{"formula": "orthorhombic Bi1 Cu1 La2 S5", "sg": "Pnma, #62", "xc": "r²SCAN", "static dielectric constant": 27.8}
{"formula": "Ca2ZnSi2O7", "sg": "P-421m", "xc": "r²SCAN", "static dielectric constant": 10.8, "experiment": "static permittivity = 11 (polycrystal, microwave measurement)"}
{"formula": "SrVMoO6", "sg": "P1", "xc": "r2SCAN+U and HSE06", "static dielectric constant": 18.9}
{"formula": "monoclinic S2 Se1 Zr1", "sg": "P2_1/m, #11", "xc": "r2SCAN and r2SCAN+rVV10", "static dielectric constant": 10.7}
{"formula": "Mg2SiO4", "sg": "I-42d", "xc": "r²SCAN", "static dielectric constant": 9.2, "experiment": "Mg2SiO4 (forsterite, Pnma): static permittivity = 6.2 (at 1 MHz)"}
{"formula": "scacchite (MnCl2)", "sg": "R-3m", "xc": "r2SCAN+U+rVV10 and HSE06", "static dielectric constant": 6.5}
{"formula": "hexagonal Cl3 Cs1 V1", "sg": "P6_3/mmc, #194", "xc": "r2SCAN+U+rVV10 and HSE06", "static dielectric constant": 5.6}
{"formula": "cubic spinel Ge3N4", "xc": "r²SCAN", "static dielectric constant": 14.8, "experiment": "Ge3N4 (phase not stated): static permittivity = 6.5 (film)"}
{"formula": "hexagonal B1 Mg3 N3", "sg": "P6_3/m, #176", "xc": "r²SCAN", "static dielectric constant": 12.0}
{"formula": "orthorhombic B5 Ca1 F3 O7", "sg": "Cmc2_1, #36", "xc": "r²SCAN", "static dielectric constant": 5.4}
{"formula": "tetragonal Al1 Ga1 Se4 Sr1", "sg": "P4/nbm, #125", "xc": "r2SCAN and r2SCAN+rVV10", "static dielectric constant": 9.3}
{"formula": "hexagonal Al3 In1 Te4", "sg": "P6_3mc, #186", "xc": "r2SCAN and r2SCAN+rVV10", "static dielectric constant": 9.0}